Nb4MoSe9S (space group R3m, no. 160) by r2SCAN+rVV10 -> volume 21.8 Å³/atom
C4H10N2S (space group P2_1/c, no. 14) by r2SCAN+rVV10 -> volume 8.8 Å³/atom [expt.: volume 9.21 Å³/atom (100 K, diffraction)]
MgPt6Sn (space group P4/mmm, no. 123) by r2SCAN -> volume 15.7 Å³/atom
BaAgIrF6 (space group P312, no. 149) by r2SCAN -> volume 17.8 Å³/atom
Y3Mg2Pd2 (space group Cmmm, no. 65) by r2SCAN -> volume 24.4 Å³/atom
RbPd2Se3 (space group P-3m1) by r2SCAN+rVV10 -> volume 26.2 Å³/atom
AgZnSn (space group C2/m) by r2SCAN -> volume 20.1 Å³/atom
Tl3MnBr5 (space group I4/mcm, no. 140) by r2SCAN+U+rVV10 -> volume 31.3 Å³/atom
Sr3Pd3Au (space group C2/m, no. 12) by r2SCAN -> volume 26.3 Å³/atom
Rb3U3NpS8 (space group R-3m, no. 166) by r2SCAN+rVV10 -> volume 29.9 Å³/atom
Ti6PtGa (space group Pm-3, no. 200) by r2SCAN -> volume 16.0 Å³/atom
Sr18Co12O35 (space group P1, no. 1) by r2SCAN+U -> volume 13.9 Å³/atom
SrSnBi2 (space group P4/mmm) by r2SCAN+rVV10 -> volume 30.6 Å³/atom
double perovskite Ca2AlTaO6 by r2SCAN -> volume 11.1 Å³/atom
LaRh2Si (space group Cmcm) by r2SCAN -> volume 18.8 Å³/atom
AgSc5Te8 (space group F-43m, no. 216) by r2SCAN+rVV10 -> volume 31.4 Å³/atom
RbNaBeI4 (space group P2_1/m, no. 11) by r2SCAN+rVV10 -> volume 36.8 Å³/atom
Ba9Mg4H (space group I4/m) by r2SCAN -> volume 46.1 Å³/atom
Au5Sb4 (space group I4/m) by r2SCAN+rVV10 -> volume 24.2 Å³/atom
SrCaSe2 (space group P4/nmm, no. 129) by r2SCAN+rVV10 -> volume 28.2 Å³/atom
Li2SrCeCl8 (space group P2/m, no. 10) by r2SCAN+rVV10 -> volume 26.5 Å³/atom
Pd4Cu3In (space group I4/mmm, no. 139) by r2SCAN -> volume 14.2 Å³/atom
Nd2Fe15Al2 (space group R-3m) by r2SCAN -> volume 14.4 Å³/atom
BiBO3 (bismuth orthoborate) (space group R3m, no. 160) by r2SCAN -> volume 12.4 Å³/atom [expt.: BiBO3 (P21/c): volume 13.07 Å³/atom (diffraction)]
Ni5Pt2Si3 (space group Cmc2_1, no. 36) by r2SCAN -> volume 12.1 Å³/atom
PbMo2O5(SeO3)2 (space group P-1) by r2SCAN+rVV10 -> volume 14.6 Å³/atom [expt.: volume 14.79 Å³/atom (200 K, diffraction)]
Zn5Ga4Al (space group Pmmn, no. 59) by r2SCAN -> volume 16.6 Å³/atom
KMgCrSe3 (space group P2_1/m, no. 11) by r2SCAN+rVV10 -> volume 25.0 Å³/atom
NbRhPdAu (space group I-4m2, no. 119) by r2SCAN -> volume 15.6 Å³/atom
Cu3TiTe2S2 (space group Cmm2) by r2SCAN -> volume 22.8 Å³/atom
InRhSbO6 (space group P-31c, no. 163) by r2SCAN -> volume 11.8 Å³/atom
Li4Fe2Cr3Ti3O16 (space group P1, no. 1) by r2SCAN+U -> volume 10.0 Å³/atom